Simulation summary

compound	space group	case	functional	remark	result	experiment
defect stannite zinc indium selenide	#121	-	r2SCAN	-	lattice constant a 5.809 Å; lattice constant c 11.44 Å; density 5.256 g/cm³; mean distance to the nearest neighbour 2.509 Å; mean distance from In to its 4 nearest neighbours 2.607 Å	a = 5.71, c = 11.449 Å (defect zincblende, MgIn2Te4 type); ZnIn2Se4 (defect chalcopyrite, I-4): density = 5.44 g/cm³
Ta2AlC MAX phase	-	(11-20)-plane biaxial strain: -3%, cell clamped out of plane	HSE06	without LO-TO splitting	highest zone-center phonon frequency 753 cm-1	-
D022 VPd3	-	[100]–[001] shear strain: +4.5%	MEAM (force field)	without LO-TO splitting	highest zone-center phonon frequency 285 cm-1	-
GaSe	Pnnm	-	HSE06	-	calculated band gap 1.88 eV	GaSe (P-6m2): band gap = 1.94 eV (band-edge photoluminescence peak)